DFT results

FeF2 [Pbcn], (001) surface, 9.8 Å film
functional: PBEsol+DMFT
remark: not the ground state
maximum long-time d-shell magnetic moment in the paramagnetic phase: 3.911 μ_B
instantaneous d-shell moment (maximum over sites): 3.925 μ_B

Hf6PtP2 [P-62m]
functional: PBEsol
elastic modulus C33: 224.3 GPa
elastic modulus C44: 104.0 GPa
Hill-averaged Poisson ratio: 0.282
longitudinal sound velocity v_l (polycrystalline): 4.471 km s⁻¹
v_t (polycrystal): 2.461 km s⁻¹
elastic Debye temperature θ_D: 309.8 K

FeCo2Al3 [P4/mmm]
functional: v2-sregTM
net magnetization: 0.07 Bohr magnetons per atom

In2GaAl3As6 [P31m], neutral Al-on-As antisite defect (Al_{As}) (next to 1 Al, 1 Ga and 2 In), 36 atoms per supercell, pure elements as reference
functional: LDA
remark: doubtful: it includes the strain energy of another functional's geometry
defect formation enthalpy ΔH_f: 2.41 eV

MgZr2Rh (110) surface [P4mm], 6.8 Å thin film
functional: r²SCAN
workfunction: 3.84 eV

NaHgBiF6 [P3], neutral vacancy on the F sublattice (V_{F}) (next to 2 Bi, 8 F, 1 Hg and 1 Na), supercell size: 27 atoms
functional: r²SCAN
M_tot per cell: 1 μ_B
largest on-site spin moment: 0.327 μ_B

Rb2N3I [P4/mbm], N-site Se (Se_{N}) (5-fold site), 1 in every 12 substituted
functional: HSE06
calculated widest gap in the density of states around E_F: 2.466 eV
calculated gap between the highest occupied and lowest unoccupied levels: 1.593 eV
M_tot per cell: 1 μ_B
largest on-site spin moment: 0.220 μ_B

YCu2Zn3 [P6/mmm]
functional: PBEsol
lattice parameter a: 5.077 Å
lattice constant c: 4.121 Å

Ni2Ge3O8 (100) surface [C2/m], 9.4 Å thin film
functional: r²SCAN
net magnetization: 0.31 Bohr magnetons per atom

LaRhGeO [P4/nmm]
functional: GAM
DOS within ~0.2 eV of E_F: 0.283 states/eV per atom

WCo2Pt (100) surface [I-4m2], 3.7 Å thin film
functional: PBEsol
workfunction: 5.10 eV

B3P2Sb [P3m1]
functional: HISS
calculated widest gap in the density of states around E_F: 0.837 eV
calculated gap between the highest occupied and lowest unoccupied levels: 0.837 eV

K2PdF3Cl [Amm2], Pd-site Cu (Cu_{Pd}), 1 in every 4 substituted
functional: PBEsol
M_tot per cell: 1 μ_B
largest on-site spin moment: 0.624 μ_B

RbMnO4 [Pnma], (001) surface, 3.8 Å film
functional: HSE12s
calculated band-gap energy: 3.84 eV

HfNbSn2S8, neutral vacancy on the S sublattice (V_{S}) (site 5 of 8) in a sheet, supercell size: 36 atoms
functional: HSE12s
DOS within ~0.4 eV of E_F: 0.191 states/eV per atom

Hf4ZnN2S [P-6m2], N-site O (O_{N}), 1 in every 8 substituted
functional: r²SCAN
lattice parameter a: 3.271 Å
lattice constant c: 12.84 Å
mean distance between the dopant and its 6 nearest neighbours: 2.297 Å
relative change in mean atomic volume: -0.019 %

CrSbSe (001) surface [P2_13], 6.3 Å thin film
functional: PBEsol
surface energy γ: 0.64 J m⁻²

Ir4Pt5 (110) surface [I4/mmm], 11.7 Å thin film
functional: HSE06
remark: doubtful: it includes the strain energy of another functional's geometry
surface energy γ: 3.02 J m⁻²

V9Mo [C2/m]
functional: TM
DOS within ~0.4 eV of E_F: 1.485 states/eV per atom

Ti3Pt2PdZn2Al [Amm2]
functional: LDA
DOS within ~0.2 eV of E_F: 0.631 states/eV per atom

Cd2HgS2Te [I-4m2], (100) surface, 8.6 Å film
functional: sX-LDA
calculated direct band gap: 1.304 eV

Mo6GaSi [Pm-3], W substituting for Mo, 1 in 24
functional: HSE06
DOS within ~0.4 eV of E_F: 0.384 states/eV per atom

Mn2Fe2Co3 [I4/mmm]
functional: PBEsol+DMFT
maximum long-time d-shell magnetic moment in the paramagnetic phase: 2.065 μ_B
instantaneous d-shell moment (maximum over sites): 2.522 μ_B

Cd3PCl3 [Pm], P-site As (As_{P}), 1 in every 4 substituted
functional: r2SCAN+rVV10
energy of substitution: 0.05 eV

V2FeGa [Ama2], (110) surface, 9.3 Å film
functional: PBEsol
workfunction: 4.41 eV

Hf6BGe2 [P31m]
functional: r²SCAN
lattice parameter a: 7.283 Å
lattice constant c: 3.566 Å

BaMgPdAl (11-20) surface [R3m], 4.5 Å thin film
functional: r²SCAN
DOS within ~0.2 eV of E_F: 0.985 states/eV per atom

Mg4Au5Cu [P4/mmm]
functional: PET-OMat-S (machine-learned potential)
polycrystalline shear modulus in the Voigt-Reuss-Hill approximation: 30.09 GPa
Hill-averaged Young's modulus: 80.94 GPa
elastic modulus C11: 104.6 GPa
elastic modulus C12: 78.71 GPa
elastic modulus C13: 77.26 GPa
elastic modulus C33: 108.7 GPa

TiVO4 [Pca21], Al substituting for V, 1 in 8
functional: PBE0
remark: doubtful: the cell isn't fully relaxed
calculated widest gap in the density of states around E_F: 3.189 eV
calculated gap between the highest occupied and lowest unoccupied levels: 3.189 eV
M_tot per cell: 6 μ_B
largest on-site spin moment: 0.807 μ_B

TaNi2Al3 (110) surface [P4/mmm], 4.0 Å thin film
functional: PBEsol+DMFT
maximum long-time d-shell magnetic moment in the paramagnetic phase: 0.054 μ_B
instantaneous d-shell moment (maximum over sites): 0.944 μ_B
m*/m_band: 1.137

Bi3TeS3 [Cm]
functional: PET-OMat-S (machine-learned potential)
remark: doubtful: it includes the strain energy of another functional's geometry
enthalpy of mixing ΔH_mix from the R-3m end members Bi3Te4 and Bi3S4: -5.839 meV atom⁻¹

cubic strontium nickel molybdate
functional: HSE06
largest on-site spin moment: 1.714 μ_B
measured: Sr2NiMoO6 (I4/m): ordered moment 1.92 μB (for Ni, 2 K, neutron powder diffraction)